DFT results

[DFT (PBE)] purple plague (gold dialuminide) (Fm-3m): average volume per atom = 18.6 Å³/atom; vs observed: volume 18.00 Å³/atom (diffraction)
[rigid-ion Morse (force field)] ordered Ge0.25Si0.75O2 (Cmmm), under biaxial strain of +0.5% in the (001) plane: average volume per atom = 8.7 Å³/atom
[PET-OMat-S (machine-learned potential)] RuRe (P3m1), under biaxial strain of +1.5% in the (0001) plane: average volume per atom = 14.7 Å³/atom
[DFT (PBE)] SnGeO4 (Pmn21): average volume per atom = 11.2 Å³/atom
[DFT (PBE)] SnLiTeSe (R3m): average volume per atom = 25.2 Å³/atom
[MACE-MPA-0 (machine-learned potential)] RuIr3GeSi3 (R3): average volume per atom = 13.4 Å³/atom
[DFT (PBEsol)] ordered Hf0.75Zr0.25O2 (P-42m), under biaxial strain of -0.5% in the (001) plane: average volume per atom = 10.8 Å³/atom
[PET-OMAD-S (machine-learned potential)] AlGaBN3 (P3m1): average volume per atom = 9.3 Å³/atom
[PBE+D3(BJ)] Sn3S2Se4 (R3), at 1 GPa: average volume per atom = 23.8 Å³/atom
[MACE-MPA-0 (machine-learned potential)] Pb4AuPdSb4 (C222): average volume per atom = 28.2 Å³/atom
[DFT (PBE)] Ni3Hf4Sb2As6 (P-4m2): average volume per atom = 18.0 Å³/atom
[GFN1-xTB (tight binding)] AlGaInAs3 (P3m1): average volume per atom = 23.8 Å³/atom
[MACE-MPA-0 (machine-learned potential)] BaSrZr2O6 (Pmm2), -1.2% uniaxial strain along [001]: average volume per atom = 15.0 Å³/atom
[DFT (r2SCAN)] ordered In0.5Ga0.5P (P3m1), under biaxial strain of -1.2% in the (0001) plane: average volume per atom = 22.5 Å³/atom
[PET-OMat-S (machine-learned potential)] CoTiSi (P-62m): average volume per atom = 13.0 Å³/atom
[DFT (PBE)] palladium ditelluride (PdTe2) (P-3m1): average volume per atom = 26.0 Å³/atom; vs observed: volume 23.90 Å³/atom (113 K, diffraction)
[SevenNet-l3i5 (machine-learned potential)] hafnium germanate (HfGeO4) (Cmmm), under biaxial strain of +1.5% in the (001) plane: average volume per atom = 11.5 Å³/atom; vs observed: unstrained HfGeO4 (I41/a): volume 10.34 Å³/atom (diffraction)
[DFT (PBE)] rock-salt NaBr (Fm-3m): average volume per atom = 27.5 Å³/atom; vs observed: volume 26.64 Å³/atom (diffraction)
[DFT (PBE)] SrSc2SnO6 (R32): average volume per atom = 13.3 Å³/atom
[PBE+D3(BJ)] YNbSe4 (P-6m2): average volume per atom = 23.8 Å³/atom
[PET-OMat-S (machine-learned potential)] HfKCsF6 (P3m1), under biaxial strain of -1.2% in the (0001) plane: average volume per atom = 18.9 Å³/atom
[DFT-LDA] TaNbSb2 (Imm2): average volume per atom = 20.4 Å³/atom
[DFT (PBE)] CoB2Si12 (Imma): average volume per atom = 15.1 Å³/atom
[PET-MAD-S 1.6 (machine-learned potential)] Ge2SiC (P-4m2): average volume per atom = 16.3 Å³/atom
[DFT (PBEsol)] TaNbO5 (P2/m): average volume per atom = 12.3 Å³/atom
[SevenNet-0 (machine-learned potential)] Ti2CaBaO6 (Imm2), -3% uniaxial deformation along [100]: average volume per atom = 12.6 Å³/atom
[MACE-MPA-0+D3(BJ) (machine-learned potential)] Zn3Mg4O7 (Imm2), under biaxial strain of +2% in the (010) plane: average volume per atom = 9.8 Å³/atom
[MACE-MPA-0 (machine-learned potential)] SrBaAs4O12 (P2/m): average volume per atom = 13.6 Å³/atom
[DFT-LDA] tantalum(IV) carbide (TaC) (P-62m): average volume per atom = 11.7 Å³/atom; vs observed: TaC (Fm-3m): volume 11.04 Å³/atom (diffraction)
[MACE-MPA-0 (machine-learned potential)] Ni5Pd3 (P2/m): average volume per atom = 12.7 Å³/atom
[DFT (PBEsol)] Sn2GeSiO8 (P2/m), -3% biaxial strain in the (001) plane: average volume per atom = 10.1 Å³/atom
[DFT (PBEsol)] Nb3HfN4 (R-3m), at p = 2 GPa: average volume per atom = 10.6 Å³/atom